r²SCAN gives TiMoC2 (R-3m) a density of states within about 0.2 eV of the Fermi level of 0.316 states/eV per atom and a mean Fermi velocity of 5.466 10⁵ m/s.
HSE predicts that LaSnAlTiO₆ (F-43m, No. 216) has a theoretical band gap of 3.04 eV.
GFN1-xTB (tight binding) predicts that Ge₉C (Cm, No. 8) has a volume of 21.7 Å³ per atom.
revPBE predicts that MgMn4O8 (F-43m) (remark: doubtful: it includes the strain energy of another functional's geometry) has an energy of formation of -1.73 eV per atom.
GGA-PBE gives SrF₂ (strontium fluoride) (Pnma, No. 62) (remark: without LO-TO splitting) a top optical phonon of 353 cm⁻¹. Experiment gives SrF2 (fluorite, Fm-3m) a highest zone-centre phonon of 383 cm⁻¹ (300 K).
PET-OMat-S (machine-learned potential) gives Sb₂RuFeO₆ (C2/m, No. 12) (at 10 GPa) a volume of 11.8 Å³ per atom.
GGA-PBEsol gives Ta₂Nb₂AsP₃ (Cm, No. 8) (+1.2% biaxial strain in the (010) plane) (remark: doubtful) a density of states within about 0.2 eV of the Fermi level of 0.137 states/eV per atom.
HSE06@PBE predicts that Si3N4 (Fd-3m) (on the lattice of Ge3N4) has a theoretical band gap of 3.81 eV. Measurements on unstrained Si3N4 (amorphous) find a band gap of 5.0 eV (298 K).
PBE+D3(BJ) gives CuInI₄ (copper indium iodide) (P-3m1, No. 164) (-1.2% biaxial strain in the (0001) plane) a strain normal to the (0001) plane of 1.264 %.
PBE+D3(BJ) gives 1T-VTe₂ (+2% uniaxial strain along [0001]) a density of states within about 0.2 eV of the Fermi level of 0.665 states/eV per atom, a mean Fermi velocity of 3.282 10⁵ m/s, a spin polarisation near the Fermi level of 1.96 %, a largest spin moment on one atom of 0.729 μB, an energy relative to the unstrained cell of 1.019 meV/atom and a uniaxial stress, positive in tension of 0.716 GPa.
GGA-PBE predicts that GaAlN₂ (gallium aluminum nitride) (P3m1, No. 156) (-1% biaxial strain in the (0001) plane) (remark: without LO-TO splitting) has a top optical phonon of 762 cm⁻¹.
rVV10 predicts that CaAlSiH (P3m1) has a shear modulus (Hill average) of 38.21 GPa, a Young's modulus (Hill average) of 92.75 GPa, an elastic constant C11 of 145.4 GPa, an elastic constant C12 of 47.19 GPa and an elastic constant C13 of 22.33 GPa.
rev-vdW-DF2 gives SrSnBr2I2 (R3m) an energy of formation of -1.55 eV per atom.
r²SCAN gives stannite-type Cu₂CdSiTe₄ a volume of 28.0 Å³ per atom.
GGA-PBEsol predicts that HfZr2Al2N5 (R-3m) has a density of states within about 0.2 eV of the Fermi level of 0.230 states/eV per atom.
DFT-LDA predicts that InGaSe₂ (indium gallium selenide) (P-3m1, No. 164) has an energy of formation of -0.50 eV per atom.
DFT-LDA gives Re₂MoO₉ (rhenium molybdenum oxide) (P4/mmm, No. 123) a lattice constant a of 3.754 Å, a lattice constant c of 11.27 Å, a density of 6.399 g/cm³, a mean distance to the nearest neighbour of 1.868 Å, a shortest distance from Mo to its first shell of neighbours of 1.877 Å and a longest distance from Mo to its first shell of neighbours of 1.905 Å.
MACE-MPA-0 (machine-learned potential) predicts that intermetallic Fe₆CoNi (P4/mmm, No. 123) has an elastic constant C44 of 123.7 GPa.
HSE03 gives BaSrTiPbO₆ (Pmm2, No. 25) a theoretical smallest direct gap of 2.632 eV.
GGA-PBEsol predicts that BiInGa₂O₆ (bismuth indium gallium oxide) (R3, No. 146) has a volume of 12.2 Å³ per atom.
GGA-PBE predicts that ZrSiC₂ (P3m1, No. 156) (+3% uniaxial strain along [1-100], other dimensions held) (remark: without LO-TO splitting) has a top optical phonon of 806 cm⁻¹.
Stillinger-Weber (force field) predicts that Cd₂SSe (P3m1, No. 156) (P3m1 order with 50% unlike pairs) has an energy relative to the P3m1 order with 25% unlike pairs of 0.003 meV/atom.
GGA-PBE predicts that HfMoN2 (P-6m2) has a volume of 10.9 Å³ per atom.
rigid-ion Morse (force field) gives SnSiO₄ (Cmmm, No. 65) (+4.5% shear strain between [100] and [010]) (remark: without LO-TO splitting) a top optical phonon of 939 cm⁻¹.
HSEsol gives ScInN2 (C2/m) (+0.75% shear strain between [001] and [010]) a theoretical band gap of 2.54 eV.
GGA-PBEsol predicts that RuNiGe (P63/mmc) has a volume of 12.7 Å³ per atom.
DFT-LDA predicts that half-Heusler HfNiSn (F-43m, No. 216) has a volume of 17.9 Å³ per atom. When HfNiSn (F-43m) is measured, the volume is 18.76 Å³/atom (diffraction).
EAM (force field) predicts that PdNiAuAg (Cm) has a volume of 15.1 Å³ per atom.
GGA-PBEsol gives W₂CrO₉ (tungsten chromium oxide) (P4/mmm, No. 123) a net moment of 0.02 μB per atom.
GGA-PBE predicts that CdZn₃S₂Se₂ (P3m1, No. 156) has a volume of 23.2 Å³ per atom.
AM05 gives HfZr₄AlN₆ (hafnium zirconium aluminum nitride) (Pm, No. 6) a density of states within about 0.4 eV of the Fermi level of 0.266 states/eV per atom.
GGA-PBE predicts that Mo2RuCoSi2 (Pmmm) has a lattice constant a of 3.843 Å, a lattice constant b of 4.120 Å, a lattice constant c of 5.856 Å, a density of 7.309 g/cm³, a mean distance to the nearest neighbour of 2.427 Å and a shortest distance from Si to its first shell of neighbours of 2.385 Å.